DFT results

Crystal & Space group & System & measured & Theory & Remark & Result \\
\hline
Al$_2$CuIr & P$\bar{6}$m2 & lattice parameters set to NiCuAl$_2$ values & - & r2SCAN meta-GGA & without LO-TO splitting & highest optical phonon frequency at Γ 401 1/cm \\
TiGe2C3 & P63mc & - & - & PET-MAD-S 1.6+D3(BJ) (machine-learned potential) & - & ΔH$_f$ 0.18 eV per atom \\
silicon monophosphide (SiP) & P$\bar{3}$m1 & ε$_{biax}$ = -1% in the (0001) plane & unstrained SiP (Cmc21): band gap = 1.71 eV & TASK & - & calculated direct band gap 2.750 eV \\
AgAuPt$_8$ & P2/m & - & - & r2SCAN meta-GGA & without LO-TO splitting & highest optical phonon frequency at Γ 204 1/cm \\
Sr$_4$Te$_3$ & R$\bar{3}$m & external pressure of 0.5 GPa & - & r2SCAN meta-GGA & - & volumetric strain -1.777 % \\
YBiO2I2 & P4mm & +3% biaxial strain in the (001) plane & - & evGW@r²SCAN & - & calculated electronic band gap 3.28 eV \\
CoFeNi & I4mm & - & Fe0.333Co0.333Ni0.333 (alloy, Fm-3m): saturation moment per atom = 1.702 μB (5 K, SQUID magnetometry) & PBEsol+SOC & - & magnetic moment 1.60 μB/atom \\
Nb$_3$PtRh$_2$ & P4/mmm & - & - & SevenNet-0 (machine-learned potential) & without LO-TO splitting & highest optical phonon frequency at Γ 181 1/cm \\
GeSi3 & P-3m1 & - & Si0.75Ge0.25 (diamond-type random alloy, Fd-3m): highest zone-centre phonon = 502 cm⁻¹ (film, 300 K, Raman scattering) & SG4 & without LO-TO splitting & highest optical phonon frequency at Γ 496 1/cm \\
AlK$_3$P$_2$ & Ibam & ε$_{biax}$ = +1.6% in the (001) plane & - & DSH & - & calculated electronic band gap 1.91 eV \\
Pb2Sn2HgS5 & Cm & +1.5% biaxial strain in the (010) plane & - & DFT (PBEsol) & - & lowest q = 0 optical phonon frequency ν$_{opt}$ (minus sign if imaginary) 21.96 1/cm \\
magnesium germanium diphosphide (MgGeP$_2$) & I$\bar{4}$2d & sheared by +2.25% between the [100] and [001] axes & - & MACE-MPA-0 (machine-learned potential) & without LO-TO splitting & highest optical phonon frequency at Γ 340 1/cm \\
GaGeW$_4$ & P4/mmm & - & - & DFT (PBEsol) & - & ρλ product along [001] 8.041 10⁻¹⁶ Ω m² \\
Be$_4$O$_3$S & Amm2 & - & - & M08-HX & - & calculated electronic band gap 6.64 eV \\
cubic monocalcium silicate perovskite & Pm$\bar{3}$m & - & - & CHGNet 0.3.0+D3(BJ) (machine-learned potential) & without LO-TO splitting & highest optical phonon frequency at Γ 681 1/cm \\
InAlO3 & R3m & at 3 GPa & - & r2SCAN meta-GGA & - & unit-cell edge length a 3.228 Å; lattice constant c 17.86 Å; D$_{calc}$ 5.869 g/cm3; ⟨d$_{NN}$⟩ 1.926 Å; minimum distance from Al to its nearest neighbors 1.864 Å; maximum distance from Al to its first-shell neighbors 1.880 Å \\